[revTPSS] K4Cu2AsSb in Amm2, uniaxial strain ε = -2% along [100]: electron effective mass = 0.38 m₀
[HSE] Ba2ZnS3 in Pnma, +1.6% (001) biaxial strain, out-of-plane dimension fixed: theoretical Eg = 2.95 eV [experiment: unstrained Ba2ZnS3 (Pnma): band gap = 3.18 eV (powder, optical absorption spectrum)]
[HSE] Sc3InS6 in Cmc21: theoretical Eg = 2.66 eV
[GGA-PBEsol] Zr3Pd2PtIn3 in P-62m, lattice parameters set to Ti3Pd2PtIn3 values (remark: doubtful): density of states N(E) averaged over approximately EF ± 0.2 eV = 0.643 states/eV per atom